{"formula": "orthorhombic Zn₃Si", "sg": "Cmmm", "xc": "BEEF-vdW", "transverse wave speed c_T in a polycrystalline solid [km s⁻¹]": 1.452, "elastic Debye temperature θ_D [K]": 196.3}
{"formula": "TaC", "sg": "Cmcm", "xc": "PBEsol", "calculated electronic band gap [eV]": 0.00}
{"formula": "rhombohedral PtFe₂Mn", "sg": "R3̄m", "xc": "BEEF-vdW", "remark": "not the ground state", "E_form [eV atom⁻¹]": 0.07}
{"formula": "tetragonal Zn₂PdY₃", "sg": "P4/mmm", "xc": "PBEsol", "B_0 [GPa]": 76}
{"formula": "tetragonal Ga₂ZnPdY", "sg": "I4̄m2", "xc": "r²SCAN+SOC", "D(E) averaged from about 0.2 eV below to about 0.2 eV above E_F [states/eV per atom]": 0.493}
{"formula": "tetragonal Pb₂HgMgP₄", "sg": "I4̄", "xc": "PET-OMAD-S (machine-learned potential)", "remark": "without LO-TO splitting", "top zone-centre optical mode [1/cm]": 349}
{"formula": "ThCr2Si2-type Ir₂GdSi₂", "case": "biaxially strained by -2% in the (001) plane", "xc": "r2SCAN", "cell volume per atom [A^3/atom]": 16.1}
{"formula": "orthorhombic NiMn", "sg": "Pmmn", "xc": "HSE06", "cell volume per atom [A^3/atom]": 10.2, "observed": "NiMn (P4/mmm): volume = 11.89 Å³/atom (diffraction)"}
{"formula": "trigonal V₄IBr₇", "sg": "P3m1", "xc": "rVV10", "remark": "not the ground state", "average electron effective mass [m0]": 1.07}
{"formula": "tetragonal Mg₄K₂Cs₂SbAs₃", "sg": "I4mm", "case": "biaxially strained by -1.5% in the (001) plane", "xc": "optB88-vdW", "E_strained − E_unstrained [meV atom⁻¹]": 2.312, "half-trace of the in-plane stress tensor (compression negative) [GPa]": -0.812}
{"formula": "Ni2In-type Mg2Sn", "sg": "P63/mmc", "xc": "HSE06", "calculated electronic band gap [eV]": 0.00, "observed": "Mg2Sn (C1, Fm-3m): band gap = 0.33 eV"}
{"formula": "orthorhombic AlZnSc₂", "sg": "Cmmm", "xc": "SOGGA", "calculated electronic band gap [eV]": 0.00}
{"formula": "HfSiO4", "sg": "I41/amd", "case": "+1% biaxial strain in the (100) plane", "xc": "HSE06", "calculated electronic band gap [eV]": 7.07, "observed": "unstrained HfSiO4 (amorphous): band gap = 6.0 eV"}
{"formula": "tetragonal Tl₂ZnSe₄", "sg": "I4̄2m", "xc": "r²SCAN+rVV10", "E_form [eV atom⁻¹]": -0.40}
{"formula": "CaCl2-type ruthenium(IV) oxide", "xc": "TM", "D(E) averaged from about 0.4 eV below to about 0.4 eV above E_F [states/eV per atom]": 0.644}
{"formula": "trigonal CdCsSbCl₆", "sg": "P312", "xc": "r2SCAN", "remark": "without LO-TO splitting", "top zone-centre optical mode [1/cm]": 248}
{"formula": "rhombohedral BiInNa₂I₆", "sg": "R3", "xc": "HSE06", "E_form [eV atom⁻¹]": -0.94}
{"formula": "trigonal Cd₄Mg₂S₃Se₃", "sg": "P3m1", "case": "external pressure of 4.5 GPa", "xc": "PBEsol", "calculated min. direct gap [eV]": 1.155}
{"formula": "orthorhombic Ta₂Hf₂CN₃", "sg": "Cmmm", "xc": "GAM", "cell volume per atom [A^3/atom]": 11.4}
{"formula": "Ba2LaTaO6", "sg": "C2/m", "case": "-1% biaxial strain in the (001) plane", "xc": "r2SCAN", "cell volume per atom [A^3/atom]": 16.0}
{"formula": "tetragonal ScMgNO", "sg": "P4/mmm", "case": "external pressure of 5 GPa", "xc": "WC", "calculated electronic band gap [eV]": 0.75}
{"formula": "tetragonal Al₃BN₂P₂", "sg": "P4̄m2", "xc": "BEEF-vdW", "remark": "doubtful", "hole effective mass (harmonic mean over directions) [m0]": 0.467}
{"formula": "tetragonal W₅MnSi₂", "sg": "P4̄m2", "xc": "r2SCAN", "remark": "doubtful: a missing or small moment may come from starting with too little spin, or none", "E_form [eV atom⁻¹]": 0.00}
{"formula": "monoclinic Zn₂CdMgSe₃S", "sg": "Cm", "xc": "PBEsol", "E_form [eV atom⁻¹]": -0.80}